- HfVN2 (P-6m2): DFT (PBEsol) volume 12 Å³/atom
- AlMg, (11-20) slab, approximately 9 Å thick, {110} in cubic notation, with zinc replacing the outermost magnesium: DFT (PBE) work function 4.2 eV
- Au₂O₄Sr (I4₁/a, No. 88), neutral Oᵢ, 28-atom simulation cell, with respect to the elemental phases: SevenNet-0 (machine-learned potential) formation energy 1.2 eV
- Mo₂Nb₂W (C2/m, No. 12), (110) surface plane, 8.5 Å slab: DFT-LDA surface energy 3.4 J/m2
- CoHfW (Fmmm, No. 69), (110) surface plane, 4.3 Å slab: DFT (PBEsol) surface energy 2.6 J/m2
- Pd₂Si (palladium silicide) (Pnma, No. 62), Au_Pd (4-fold site), 1/16 substitution: r2SCAN+rVV10 (remark: doubtful: it includes the strain energy of another functional's geometry) substitution energy 1.4 eV
- CoTe2 (P-3m1), sheet, 2 layers: DFT (PBE) density of states within about 0.2 eV of the Fermi level 0.636 states/eV per atom
- Fe₃Ge (Pm-3m, No. 221), (111) surface plane, 6.2 Å slab: DFT (PBE) largest spin moment on one atom 2.284 μB
- AuPdSn2 (P-3m1), (11-20) surface, 4.2 Å film: DFT (PBE) density of states within about 0.2 eV of the Fermi level 0.376 states/eV per atom
- stishovite (silica) (P4₂/mnm, No. 136), (110) surface plane, 5.9 Å slab: DFT (PBE) (remark: doubtful: it includes the strain energy of another functional's geometry) surface energy 0.9 J/m2 [experiment: SiO2 (amorphous): mean surface energy 0.259 J/m² (296 K, surface in air, HF solution calorimetry)]
- fcc platinum, neutral Hᵢ, 27-atom simulation cell, with respect to the elemental phases: r2SCAN meta-GGA formation energy 0.7 eV
- Ge₂NiPd, (100) slab, thickness: approx. 9 Å, indexing: ordered cell, substitution: Ir for outermost Ni: DFT (PBE) work function 4.6 eV
- AsFe₂I (P-6m2, No. 187): MACE-MPA-0 (machine-learned potential) elastic constant C44 14.12 GPa, Poisson's ratio (Hill average) 0.309, longitudinal speed of sound in a polycrystal 3.371 km/s, transverse speed of sound in a polycrystal 1.773 km/s, elastic Debye temperature 220.2 K
- B4PN3 (P-43m): DFT (PBE) volume 7 Å³/atom
- C38-type manganese aluminum germanide, (001) surface plane, 11.7 Å slab: DFT (PBE) density of states within about 0.2 eV of the Fermi level 0.472 states/eV per atom, spin polarisation near the Fermi level 1.90 %, largest spin moment on one atom 2.038 μB
- Al₃AsGaSb₃ (R3m, No. 160), (11-20) surface plane, 8.6 Å slab: DFT-LDA (remark: doubtful: it includes the strain energy of another functional's geometry) surface energy 0.7 J/m2
- delta-gallium selenide (P6₃mc, No. 186), isolated sheet, 1-layer: PBE+D3(BJ) ionization potential 5.8 eV [experiment: GaSe (P-6m2): ionisation energy 5.4 eV (ultraviolet photoemission in ultrahigh vacuum)]
- rocksalt cesium bromide: PET-OMat-S (machine-learned potential) longitudinal speed of sound in a polycrystal 2.247 km/s, transverse speed of sound in a polycrystal 1.217 km/s, elastic Debye temperature 109.3 K [experiment: CsBr (CsCl structure, Pm-3m): longitudinal speed of sound 2.464 km/s (polycrystal, derived from elastic constants and density, VRH average); CsBr (CsCl type, Pm-3m): transverse speed of sound 1.413 km/s (single crystal, 286 K, Hill average of single-crystal constants, ultrasonic pulse); CsBr (Pm-3m): Debye temperature 136 K (from elastic constants)]
- TiAl (titanium aluminide) (P-6m2, No. 187), neutral Va_Ti, aluminum-rich, 36 atoms/cell: DFT (PBEsol) formation energy 1.9 eV
- ordered Nb₃Al₀.₅Ga₀.₅ (Pm-3, No. 200), neutral Al_Nb, calculated in a cell of 32 atoms: PW91 density of states within about 0.4 eV of the Fermi level 1.044 states/eV per atom
- Ag3In (P-3m1): r2SCAN meta-GGA density of states within about 0.4 eV of the Fermi level 0.269 states/eV per atom
- BiSbSeTe2 (R3m), sheet, 2 layers: DFT-LDA calculated smallest direct gap 0.498 eV
- InNa (Pm-3m, No. 221), (110) surface plane, 8.0 Å slab: DFT (PBE) work function 3.2 eV
- ordered Si₁.₅Ge₀.₅C (Imm2, No. 44), (100) surface plane, 6.5 Å slab: DFT-LDA ionization potential 5.2 eV